tetragonal CuAg3Co3Ir (P-4m2) by DFT (r2SCAN) -> density of states within about 0.4 eV of the Fermi energy 0.682 states/eV per atom, spin polarization near the Fermi level -61.72 %, highest spin moment of any atom 2.094 Bohr magnetons
NaCl-type indium monoselenide, Re_In, substitution level 1/16 by SG4 -> density of states within about 0.4 eV of the Fermi energy 0.375 states/eV per atom
TiAl3 (I4/mmm), Fe substituting for Al (site 2 of 5), 8.33% Fe by DFT (LDA) -> density of states within about 0.4 eV of the Fermi energy 0.559 states/eV per atom, spin polarization near the Fermi level -9.30 %, total spin moment m_s of the cell 0.984 Bohr magnetons, highest spin moment of any atom 1.134 Bohr magnetons
tetragonal Pd6TaSc (P4/mmm) by DFT (PBEsol) -> density of states within about 0.4 eV of the Fermi energy 0.485 states/eV per atom
cubic Cr5V3 (Im-3m), neutral v_Cr (next to 2 Cr and 6 V), supercell size: 32 atoms by HLE17 -> density of states within about 0.4 eV of the Fermi energy 0.963 states/eV per atom
γ2-Al8Mn5, Pd_Al (next to 9 Al and 3 Mn), substitution level 1/16 by hybrid DFT (HSE06) -> density of states within about 0.4 eV of the Fermi energy 0.373 states/eV per atom, spin polarization near the Fermi level -21.67 %, total spin moment m_s of the cell 35.62 Bohr magnetons, highest spin moment of any atom 4.053 Bohr magnetons
trigonal Zn2Au2LaBa (P-3m1), Ga_Zn, doped with 25% gallium by DFT (LDA) -> density of states within about 0.4 eV of the Fermi energy 0.740 states/eV per atom
CaIrGa3 (I4mm), neutral Ca-on-Ga antisite (8-fold site), 25-atom cell by DFT (r2SCAN) -> density of states within about 0.4 eV of the Fermi energy 0.441 states/eV per atom
triclinic Cu13Au2 (P-1) by hybrid DFT (HSE06) -> density of states within about 0.4 eV of the Fermi energy 0.211 states/eV per atom
hexagonal SiBi3O7 (P63), neutral V_O (3-fold site), supercell size: 44 atoms by DFT (PBEsol) -> density of states within about 0.4 eV of the Fermi energy 0.346 states/eV per atom
MnGaGe (P4/nmm) by DFT (PBEsol) -> density of states within about 0.4 eV of the Fermi energy 0.590 states/eV per atom, spin polarization near the Fermi level -39.10 %, highest spin moment of any atom 1.787 Bohr magnetons [observed: ordered moment = 1.66 μB (Cu2Sb type, for Mn, M(I) site)]
cubic ZrFeF6, neutral V_Fe, supercell size: 32 atoms by r2SCAN+rVV10 (remark: doubtful: the run may have ended in a false, metastable or unconverged electronic or spin state) -> density of states within about 0.4 eV of the Fermi energy 0.277 states/eV per atom
monoclinic Al5N4As (Cm), Se_N (site 1 of 2), substitution level 1/12 by HISS -> density of states within about 0.4 eV of the Fermi energy 0.070 states/eV per atom
Sc8GeAs5 (I-4), Nb substituting for Sc (site 2 of 2), 1 in 16 by DFT (r2SCAN) -> density of states within about 0.4 eV of the Fermi energy 0.761 states/eV per atom
PtPd6Cu (P4/mmm) by v2-sregTM -> density of states within about 0.4 eV of the Fermi energy 1.456 states/eV per atom
tetragonal Al3SrSi (I4mm), Sb_Si, substitution level 1/5 by DFT (PBEsol) -> density of states within about 0.4 eV of the Fermi energy 0.433 states/eV per atom
tetragonal NiAl2O4 (nickel aluminate) (I41/amd), Ag_Al, substitution level 1/8 by DFT (r2SCAN) -> density of states within about 0.4 eV of the Fermi energy 0.101 states/eV per atom, spin polarization near the Fermi level -72.27 %, total spin moment m_s of the cell 10 Bohr magnetons, highest spin moment of any atom 1.709 Bohr magnetons
monoclinic SnFe5 (P2/m) by DFT (r2SCAN) -> density of states within about 0.4 eV of the Fermi energy 0.595 states/eV per atom, spin polarization near the Fermi level -44.08 %, highest spin moment of any atom 2.733 Bohr magnetons
Pt2Pd3 (I4/mmm) by rev-vdW-DF2 -> density of states within about 0.4 eV of the Fermi energy 1.641 states/eV per atom
cubic In2Pt (Fm-3m), Fe_In, substitution level 1/16 by hybrid DFT (HSE06) -> density of states within about 0.4 eV of the Fermi energy 0.384 states/eV per atom, spin polarization near the Fermi level -11.73 %, highest spin moment of any atom 3.709 Bohr magnetons
tetragonal AlPt3 (P4/mbm), Pb_Al, substitution level 1/8 by DFT (r2SCAN) -> density of states within about 0.4 eV of the Fermi energy 0.515 states/eV per atom
tetragonal CuZr4Mg (P4/mmm), neutral V_Cu, supercell size: 24 atoms by r2SCAN+SOC -> density of states within about 0.4 eV of the Fermi energy 0.774 states/eV per atom
tetragonal Cu2NbZr3 (P4/mmm) by DFT (PBEsol) -> density of states within about 0.4 eV of the Fermi energy 1.136 states/eV per atom
monoclinic NiPdHf2Si4 (Pm) by DFT (PBEsol) -> density of states within about 0.4 eV of the Fermi energy 0.470 states/eV per atom
Pd5Ag2Au (Cmmm) by rVV10 -> density of states within about 0.4 eV of the Fermi energy 0.912 states/eV per atom
Ba3Au2In7 (C2/m) by HSE12s -> density of states within about 0.4 eV of the Fermi energy 0.404 states/eV per atom
Y8Si3Te3Se (R-3m), neutral Si vacancy, 30-atom cell by HISS -> density of states within about 0.4 eV of the Fermi energy 0.376 states/eV per atom
triclinic copper tungstate, Ru_Cu, substitution level 1/4 by DFT (PBEsol) (remark: not the ground state) -> density of states within about 0.4 eV of the Fermi energy 0.434 states/eV per atom, spin polarization near the Fermi level -61.49 %, total spin moment m_s of the cell 3 Bohr magnetons, highest spin moment of any atom 0.839 Bohr magnetons
hexagonal Al2Ir3Y (P6/mmm) by rSCAN -> density of states within about 0.4 eV of the Fermi energy 0.576 states/eV per atom
Ti3Pt2PdZn2Al (Amm2), Mn substituting for Ti (site 1 of 2), 11.1% Mn by optPBE-vdW -> density of states within about 0.4 eV of the Fermi energy 0.701 states/eV per atom, spin polarization near the Fermi level 3.55 %, total spin moment m_s of the cell 1.703 Bohr magnetons, highest spin moment of any atom 3.388 Bohr magnetons
tetragonal GaZn2Rh (P4/mmm), Co_Rh, substitution level 1/8 by r2SCAN+SOC -> density of states within about 0.4 eV of the Fermi energy 0.400 states/eV per atom
rhombohedral PbFeO3 (R-3) by rVV10 -> density of states within about 0.4 eV of the Fermi energy 0.525 states/eV per atom, spin polarization near the Fermi level -97.34 %, highest spin moment of any atom 1.567 Bohr magnetons [observed: PbFeO3 (charge-ordered orthorhombic perovskite superstructure, Cmcm): ordered moment = 3.8 μB (for Fe, 2 K, neutron powder diffraction)]